Simulation summary

With r²SCAN, we obtain for KPb2Ta3O10 (P4/mmm) a formation energy per atom of -2.59 eV/atom.

Calculations on NaDyPb$_2$ (P4/mmm) with r²SCAN yield a formation energy per atom of -0.46 eV/atom.

Calculations on Ti$_4$O$_7$ (C2/m) with r2SCAN+rVV10 yield a formation energy per atom of -3.28 eV/atom. As measured, Ti4O7 (P-1) has a formation enthalpy of -3389.6 kJ/mol, or -3.1937 eV/atom (298 K).

Calculations on Sr$_4$BiSbO (I4mm) with r²SCAN yield a formation energy per atom of -1.77 eV/atom.

With r²SCAN, we obtain for CsCl-type CaPd (Pm-3m) a formation energy per atom of -0.68 eV/atom.

With r²SCAN, we obtain for ThBiSb (Pnma) a formation energy per atom of -0.78 eV/atom.

Calculations on BaSrNH (P3m1) with r2SCAN+rVV10 yield a formation energy per atom of -0.74 eV/atom.

With r²SCAN, we obtain for CsH2F3 (C2) a formation energy per atom of -2.19 eV/atom.

With HSE06+D3, we obtain for AlH3 (P63/mmc) a formation energy per atom of 0.23 eV/atom. In the lab, AlH3 (hexagonal, R-3c) shows a formation enthalpy of -11.4 kJ/mol (298 K).

With r²SCAN, we obtain for PtB (P-3m1) a formation energy per atom of 0.27 eV/atom.

With r²SCAN, we obtain for CaMo$_2$Al$_{20}$ (Fd-3m) a formation energy per atom of -0.17 eV/atom.

With optB86b-vdW, we obtain for HfNbCS2 (P3m1) a formation energy per atom of -1.13 eV/atom.

Calculations on LaRbS2 (R-3m, no. 166) with r²SCAN yield a formation energy per atom of -2.18 eV/atom.

With r²SCAN, we obtain for KTlZr$_2$Te$_4$ (R-3m) a formation energy per atom of -0.97 eV/atom.

With r²SCAN, we obtain for Rb2Li2HfSe4 (C2/m) a formation energy per atom of -1.52 eV/atom.

With r²SCAN, we obtain for ordered In$_{0.2}$Ga$_{0.6}$Al$_{0.2}$ (I4mm) a formation energy per atom of 0.07 eV/atom.

With PBE, we obtain for SrZn3 (P63/mmc) a formation energy per atom of -0.18 eV/atom.

Calculations on Ca$_2$Si$_2$Br (R-3m) with r2SCAN+rVV10 yield a formation energy per atom of -0.99 eV/atom.

With r²SCAN, we obtain for Ag7Sb (P-6m2) a formation energy per atom of 0.03 eV/atom.

With r²SCAN, we obtain for La2O3 (Cmc21) a formation energy per atom of -3.66 eV/atom. As measured, La2O3 (P-3m1) has a formation enthalpy of -447 kcal/mol (298 K).

With r2SCAN+U, we obtain for LiCoAl$_2$O$_5$ (P2/m) a formation energy per atom of -2.46 eV/atom.

Calculations on LaPdSi (P-6m2) with PBEsol yield a formation energy per atom of -0.92 eV/atom.

Calculations on Ca$_7$MgTi$_8$O$_{24}$ (R3) with r²SCAN yield a formation energy per atom of -3.40 eV/atom.

Calculations on CaHf$_4$N$_5$ (R-3m) with r²SCAN yield a formation energy per atom of -1.87 eV/atom.

Calculations on SrGa$_2$I$_4$ (C2/m) with r2SCAN+rVV10 yield a formation energy per atom of -0.99 eV/atom.

Calculations on RbKSnO$_2$ (P2$_1$/m) with r²SCAN yield a formation energy per atom of -1.50 eV/atom.

Calculations on FeRhIr$_4$ (Cmmm) with r²SCAN yield a formation energy per atom of -0.07 eV/atom.

With HSE06, we obtain for SrZn$_3$Te$_4$ (I-42m) a formation energy per atom of -0.80 eV/atom.

With r²SCAN, we obtain for Ca$_2$Hg (Pnma) a formation energy per atom of -0.45 eV/atom. In the lab, Ca2Hg (Pnma) shows a formation enthalpy of -120 kJ/mol (298 K, Knudsen effusion mass spectrometry).

With r2SCAN+rVV10, we obtain for FeGa$_4$As$_4$Se (Cm) a formation energy per atom of -0.38 eV/atom.

With rev-vdW-DF2, we obtain for CNOF5 (Pm) a formation energy per atom of -1.38 eV/atom.

With r²SCAN, we obtain for delta-AuSn (P6$_3$/mmc) a formation energy per atom of -0.13 eV/atom. As measured, it has a formation enthalpy of -30.5 kJ/mol (at 273 K, by metal solution calorimetry).